intermetallic NbRe47 (space group P-62m) by r²SCAN => atomic volume 14.8 A^3/atom
CaPd6Bi (space group Pmma) by r²SCAN => mass density 10.76 g/cm^3, decomposition energy (negative if stable) 27 meV per atom, energy of cohesion 4.01 eV per atom, DOS at the Fermi level 0.38 per eV per atom
HoPO4 (space group I41/amd) by r²SCAN (remark: 4f levels left out) => calculated band gap Eg 6.87 eV
intermetallic LaRu2 (space group P63/mmc) by GGA-PBE => atomic volume 19.1 A^3/atom [experimental value: LaRu2 (Fd-3m): volume = 19.10 Å³/atom (diffraction)]